| formula | space group | theory | result | expt. |
|---|---|---|---|---|
| chalcopyrite AgGaSe2 | I-42d | r²SCAN+D4, averaged at 300 K | mean hole mass 0.57 mₑ | - |
| AgBiBr4 | Imma | r²SCAN+rVV10, averaged at 300 K | mean hole mass 2.20 mₑ | - |
| RaAg2GeSe4 | #23 | r²SCAN+rVV10, averaged at 300 K | mean hole mass 0.40 mₑ | - |
| bismuth orthoniobate (BiNbO4) | #88 | r²SCAN, averaged at 300 K | mean hole mass 1.56 mₑ | - |
| Hg2SnSe4 | #82 | r²SCAN+rVV10, averaged at 300 K | mean hole mass 0.61 mₑ | - |
| SiPCl | #156 | r²SCAN+rVV10, averaged at 300 K | mean hole mass 0.90 mₑ | - |
| YI3 | R-3 | a calculation of effective masses (r²SCAN on HSE06+D3's structure, without spin-orbit coupling) | mean hole mass 0.85 mₑ; density-of-states mass of the electrons 6.51 mₑ; electron mass in the lightest direction 0.89 mₑ; electrons' distance to the next band at their edge 0.30 eV; density-of-states mass of the holes 1.16 mₑ; hole mass in the lightest direction 0.39 mₑ | - |
| ordered Sn0.5Si0.5O2 | #65 | r²SCAN, averaged at 300 K | mean hole mass 1.48 mₑ | - |
| zinc-blende CdS | F-43m | a calculation of effective masses (r²SCAN on HSE06's structure, without spin-orbit coupling) | mean hole mass 0.88 mₑ; density-of-states mass of the electrons 0.16 mₑ; electron mass in the lightest direction 0.16 mₑ; electron mass in the heaviest direction 0.16 mₑ; electrons' distance to the next band at their edge 5.00 eV; density-of-states mass of the holes 2.38 mₑ | CdS (P63mc): hole mass = 0.8 m_e (density-of-states), electron mass = 0.2 m_e (0 K) |
| K5Sb2I | I4/mcm | r²SCAN, averaged at 300 K | mean hole mass 3.18 mₑ | - |
| Dion–Jacobson layered perovskite rubidium calcium niobate | - | r²SCAN, averaged at 300 K | mean hole mass 3.48 mₑ | - |
| LiCa2Ta3O10 | #119 | r²SCAN, averaged at 300 K | mean hole mass 3.56 mₑ | - |
| 2H-tungsten(IV) selenide | - | r²SCAN, averaged at 300 K | mean hole mass 0.93 mₑ | WSe2 (monolayer, P63/mmc): hole mass = 0.45 m_e (monolayer, temperature dependence of Shubnikov-de Haas oscillation amplitude) |
| SrHfS3 | Pnma | r²SCAN+rVV10, averaged at 300 K | mean hole mass 0.59 mₑ | - |
| copper silver sulfide (AgCuS) | #63 | r²SCAN+rVV10, averaged at 300 K | mean hole mass 0.519 mₑ | - |
| Ba3Th3Sb2As4 | #164 | r²SCAN+rVV10, averaged at 300 K | mean hole mass 0.75 mₑ | - |
| malayaite (CaSnSiO5) | - | r²SCAN, averaged at 300 K | mean hole mass 2.96 mₑ | - |
| Na2Sn2S3 | #12 | a calculation of effective masses (r²SCAN on HSE06+D3's structure, without spin-orbit coupling) | mean hole mass 0.99 mₑ; density-of-states mass of the electrons 3.83 mₑ; electron mass in the lightest direction 0.63 mₑ; electron mass in the heaviest direction 2.39 mₑ; electrons' distance to the next band at their edge 1.29 eV; density-of-states mass of the holes 1.87 mₑ | - |
| vacancy-ordered double perovskite Rb2HfBr6 | Fm-3m | r²SCAN+rVV10, averaged at 300 K | mean hole mass 1.48 mₑ | - |
| LiSrSb | #189 | r²SCAN, averaged at 300 K | mean hole mass 0.32 mₑ | - |
| Ac2MgSnO6 | #148 | r²SCAN, averaged at 300 K | mean hole mass 1.76 mₑ | - |
| ReGaSi | #129 | r²SCAN+rVV10, averaged at 300 K | mean hole mass 0.37 mₑ | - |
| clinopyroxene NaInGe2O6 | - | a calculation of effective masses (r²SCAN on HSE06's structure, without spin-orbit coupling) | mean hole mass 4.51 mₑ; density-of-states mass of the electrons 0.34 mₑ; electron mass in the lightest direction 0.33 mₑ; electron mass in the heaviest direction 0.35 mₑ; electrons' distance to the next band at their edge 2.92 eV; density-of-states mass of the holes 7.33 mₑ | - |
| Rb2InCrBr6 | #2 | r²SCAN, averaged at 300 K | mean hole mass 0.59 mₑ | - |
| cubic silver niobium oxide | - | r²SCAN, averaged at 300 K | mean hole mass 1.85 mₑ | - |
| trizinc diborate (Zn3(BO3)2) | #58 | r²SCAN, averaged at 300 K | mean hole mass 1.52 mₑ | - |
| AcGaGeO5 | #55 | r²SCAN, averaged at 300 K | mean hole mass 1.61 mₑ | - |
| Pb4OSe3 | #59 | r²SCAN+rVV10, averaged at 300 K | mean hole mass 0.37 mₑ | - |
| SrHgO2 | #166 | a calculation of effective masses (r²SCAN on HSE06's structure, without spin-orbit coupling) | mean hole mass 1.65 mₑ; density-of-states mass of the electrons 0.67 mₑ; electron mass in the lightest direction 0.37 mₑ; electron mass in the heaviest direction 0.96 mₑ; electrons' distance to the next band at their edge 3.83 eV; density-of-states mass of the holes 3.38 mₑ | - |
| lead indium tantalate (Pb2InTaO6) | #146 | r²SCAN, averaged at 300 K | mean hole mass 1.72 mₑ | - |
| InSn2I5 | #140 | r²SCAN, averaged at 300 K | mean hole mass 0.89 mₑ | - |
| ThCdAsN | P4/nmm | a calculation of effective masses (r²SCAN on HSE06's structure, without spin-orbit coupling) | mean hole mass 0.33 mₑ; density-of-states mass of the electrons 0.20 mₑ; electron mass in the lightest direction 0.20 mₑ; electron mass in the heaviest direction 0.26 mₑ; electrons' distance to the next band at their edge 0.19 eV; density-of-states mass of the holes 0.86 mₑ | - |